Calculations on AlP (P4_2/mnm) ((100) biaxial strain, ε = +1%) with HSE06 hybrid DFT yield a calculated E_g of 2.44 eV. Experimentally, unstrained AlP (phase not stated) has a band gap of 2.45 eV (approximate). With N12, we obtain for GaGe2Bi (I-42d) an E_form of 0.13 eV atom⁻¹. Calculations on Pd2CuSn4 (R-3m) ((10-10) biaxial strain, ε = +1.6%) with r2SCAN meta-GGA (remark: without LO-TO splitting) yield a maximum zone-center phonon frequency (no LO-TO splitting) of 199 1/cm. Calculations on YPb2 (Cmcm) (+0.75% biaxial strain in the (100) plane) with r2SCAN meta-GGA yield a N(E) within ~0.2 eV of E_F of 0.437 states/eV per atom. Calculations on CdPtSn2O6 (Cmmm) (at a pressure of 6 GPa) with OFR2 yield a N(E) within ~0.2 eV of E_F of 0.067 states/eV per atom. Calculations on La3Ni2Au (P4/mmm) with BEEF-vdW yield a lowest optical-branch frequency at the BZ center (negative for an imaginary mode) of 50.87 1/cm. Calculations on Ta2NbIr (Fm-3m) with rVV10 yield a V/N of 17.3 Å³ per atom. Calculations on Mg6HgO7 (R-3m) with GGA-PBEsol (remark: without LO-TO splitting) yield a maximum zone-center phonon frequency (no LO-TO splitting) of 656 1/cm. With GGA-PBEsol, we obtain for Mg2Zn3SSe4 (R3m) ((10-10) biaxial strain, ε = +1.6%) an E_strained − E_unstrained of 3.586 meV per atom and a mean biaxial stress (tension positive) of 1.538 GPa. Calculations on MgPb4Se4S (Immm) with r2SCAN meta-GGA yield a transverse elastic wave velocity in the polycrystal of 1.991 km s⁻¹ and a θ_D from elastic constants of 219.0 K. With SCAN+rVV10, we obtain for TaNbW4Mo2 (P-4m2) a N(E) within ~0.2 eV of E_F of 0.404 states/eV per atom. With optB88-vdW, we obtain for WC-type RuB ((11-20) biaxial strain, ε = +3.6%) a lowest optical-branch frequency at the BZ center (negative for an imaginary mode) of 436.5 1/cm. Calculations on MgSn5 (P-62m) (ε_[0001] = +2.25%, uniaxial) with DFT-LDA (remark: doubtful) yield an E_strained − E_unstrained of 2.738 meV per atom. Calculations on HfTeSe (C2/m) ((100) biaxial strain, ε = -1.5%) with rVV10 (remark: without LO-TO splitting) yield a maximum zone-center phonon frequency (no LO-TO splitting) of 198 1/cm. With r2SCAN+D3(BJ), we obtain for Cd2MgZn3Se6 (P1) an average electron effective mass of 0.13 mₑ. With HSE06 hybrid DFT, we obtain for ScHfTi2Sb2 (I4mm) a calculated E_g of 0.00 eV. Calculations on Cd5S3SeTe (R3m) with GGA-PBEsol (remark: without LO-TO splitting) yield a maximum zone-center phonon frequency (no LO-TO splitting) of 286 1/cm. Calculations on InGa2AsNSb (P1) with GGA-PBEsol (remark: doubtful: it relaxed to a cell whose proportions differ from the given one's by over 8%) yield an E_form of -0.09 eV atom⁻¹. With HSE06 hybrid DFT, we obtain for MnAuNi (I4mm) (remark: not the ground state) a lowest optical-branch frequency at the BZ center (negative for an imaginary mode) of 133.8 1/cm. Calculations on heazlewoodite (Ni3S2) with GGA-PBEsol yield an ab-plane electron-phonon resistivity at room temperature of 15.68 micro-ohm cm, a c-axis ρ_e-ph at room temperature of 15.69 micro-ohm cm, an e-ph coupling constant of 0.141 and an electron mean free path at room temperature of 12.79 nm. Calculations on Ca4PdPtAu2P4 (Imm2) with GGA-PBEsol yield a bulk elastic modulus of 86 GPa. With GGA-PBEsol, we obtain for Ir4N (Pm-3m) an E_form of 0.78 eV atom⁻¹. Calculations on ZnAl2Se4 (P-42m) (ε_[110] = +1.5%, uniaxial) with HISS yield a calculated smallest direct gap of 3.482 eV, an E_strained − E_unstrained of 1.559 meV per atom and a uniaxial stress (tension positive) of 1.391 GPa. When unstrained ZnAl2Se4 (I-4) is measured, the band gap is 3.52 eV (13 K, optical energy gap). Calculations on RaCd2Bi2 (P-3m1) with GGA-PBEsol yield a V/N of 34.8 Å³ per atom. With r2SCAN meta-GGA, we obtain for MgSnN2 (I-42d) (ε_[100] = +2%, uniaxial) a V/N of 14.0 Å³ per atom. With GGA-PBEsol, we obtain for Ga4AlP4Sb (Imm2) ((001) in-plane biaxial strain of -3%, no out-of-plane cell relaxation) an E_strained − E_unstrained of 22.79 meV per atom and a mean biaxial stress (tension positive) of -6.002 GPa. With GGA-PBEsol, we obtain for Ti2Ru (P4/mmm) a c-axis resistivity–mean free path product of 14.08 10⁻¹⁶ Ω m². With DFT-LDA, we obtain for SnBi4Se7 (P-3m1) (remark: without LO-TO splitting) a maximum zone-center phonon frequency (no LO-TO splitting) of 180 1/cm. Calculations on NiCu (I4_1/amd) (at the lattice parameters of AuCu) with r2SCAN meta-GGA yield a net magnetization of 0.37 μ_B/atom. Calculations on Rb3GaP2O8 (C2/m) with r2SCANh yield a calculated smallest direct gap of 6.236 eV. With SOGGA11, we obtain for Ta2W2Ru (Fmmm) a N(E) within ~0.4 eV of E_F of 0.717 states/eV per atom. With rVV10, we obtain for In2Al2SeTe3 (P3m1) a lowest optical-branch frequency at the BZ center (negative for an imaginary mode) of 17.28 1/cm.